Simulation summary

| Crystal | Space group | Case | Functional | Remark | Result | lab value |
|---|---|---|---|---|---|---|
| orthorhombic HfO₈Ti₂V | #21 | - | LDA | - | net spin moment 0.08 μB/atom | - |
| tetragonal Al₃Co₃CuRu | #99 | - | HSE06 | - | theoretical bandgap 0.00 eV | - |
| ZnCu2Al3 | P4/mmm | - | SevenNet-0 (machine-learned potential) | doubtful: it relaxed to a cell whose proportions differ from the given one's by over 8% | elastic stiffness coefficient c11 87.27 GPa; elastic stiffness coefficient c12 105.8 GPa; elastic stiffness coefficient c13 90.65 GPa; elastic stiffness coefficient c33 129.2 GPa; elastic stiffness coefficient c44 30.51 GPa | - |
| orthorhombic Cu₃Ni₅ | #65 | - | LDA | - | N(E) within ~0.2 eV of EF 1.335 states/eV per atom; spin polarization ratio near the Fermi energy -38.18 %; largest local spin magnetic moment μ_spin 0.381 μ_B | - |
| orthorhombic arsenic(II) sulfide | #36 | - | LDA | - | atomic volume 19.6 Å^3/atom | AsS (P21/c): volume = 24.91 Å³/atom (296 K, diffraction) |
| tetragonal Ir₆MoTi₈W | #139 | - | MACE-MPA-0 (machine-learned potential) | - | elastic stiffness coefficient c44 74.68 GPa; νH 0.405; polycrystalline longitudinal sound velocity 4.502 km s⁻¹; isotropic aggregate VS 1.795 km s⁻¹; Debye temperature ΘD from the average sound velocity 244.4 K | - |
| rhombohedral In₄MgMnSe₈ | #160 | - | PET-OMat-S (machine-learned potential) | not the ground state | compression modulus 50 GPa | - |
| MgSiN2 | Cm | on the lattice of MgGeN2 | TPSS | - | electron band mass 0.28 m₀ | - |
| monoclinic As₂Ga₃P₂Sb | #8 | - | PBEsol | - | atomic volume 21.8 Å^3/atom | - |
| half-Heusler GePdTi | - | - | LDA | - | theoretical bandgap 0.74 eV | - |
| monoclinic Mg₂STe₆Zn₅ | #8 | - | HSE06 | - | theoretical bandgap 2.07 eV | - |
| tetragonal AlGa₂ | #139 | - | PET-OMat-S (machine-learned potential) | doubtful: the cell is unstable against strain in DFT | elastic stiffness coefficient c11 64.60 GPa; elastic stiffness coefficient c12 45.74 GPa; elastic stiffness coefficient c13 42.84 GPa; elastic stiffness coefficient c33 46.30 GPa; elastic stiffness coefficient c44 -26.55 GPa | - |
| monoclinic HfIn₂MgN₄ | #10 | - | r2SCAN | doubtful: two programs disagree under PBEsol | n(589 nm) 2.916; optical extinction coefficient at a wavelength of 193 nm 1.596 | - |
| trigonal C₃GeSi₃Sn | #156 | uniaxial strain ∥ [0001]: -2% | r2SCAN | doubtful | ΔE vs. the undeformed cell 6.131 meV atom⁻¹ | - |
| orthorhombic Au₂B | #58 | at 4 GPa | BLYP | - | N(E) within ~0.4 eV of EF 0.311 states/eV per atom | - |
| N | R-3c | at 2 GPa | HSE06+D3 | - | average nearest-neighbor distance 1.101 angstrom; shortest center-to-vertex distance in the N coordination polyhedron 1.101 angstrom; longest N bond length in the first coordination shell 1.101 angstrom | - |
| NbMo6 | R-3m | - | MACE-MPA-0 (machine-learned potential) | - | elastic stiffness coefficient c44 139.7 GPa; νH 0.343; polycrystalline longitudinal sound velocity 6.760 km s⁻¹; isotropic aggregate VS 3.308 km s⁻¹; Debye temperature ΘD from the average sound velocity 438.9 K | - |
| rhombohedral GaSSbZn | #160 | - | WC | doubtful: it includes the strain energy of another functional's geometry | ΔEf -0.32 eV per atom | - |
| K2MnCl4Br2 | I4/mmm | +1.2% uniaxial strain along [001] | r2SCAN | - | theoretical bandgap 0.78 eV | - |
| tetragonal CdCu₂HfSe₄ | #121 | uniaxial strain ∥ [001]: -1% | HSE06 | - | theoretical min. direct gap 2.120 eV; ΔE vs. the undeformed cell 0.294 meV atom⁻¹; σ (uniaxial, tension positive) -0.342 GPa | - |
| Ta5VCr2 | I4/mmm | +4.5% biaxial strain in the (110) plane | HSEsol | - | N(E) within ~0.2 eV of EF 0.836 states/eV per atom; ΔE vs. the undeformed cell 62.88 meV atom⁻¹; mean in-plane stress (negative in compression) 14.67 GPa | - |
| hexagonal Co₅NiRh₄ | #187 | uniaxial strain ∥ [11-20]: +2% | PET-OMat-S (machine-learned potential) | - | ΔE vs. the undeformed cell 4.073 meV atom⁻¹; σ (uniaxial, tension positive) 5.102 GPa | - |
| triclinic C₁₈H₄Cl₄Sb₄S₄ | #2 | - | LDA | doubtful: it includes the strain energy of another functional's geometry | ΔEf 0.26 eV per atom | - |
| tetragonal Ag₂Co₃Cu₂ | #107 | - | r2SCAN | - | net spin moment 0.78 μB/atom | - |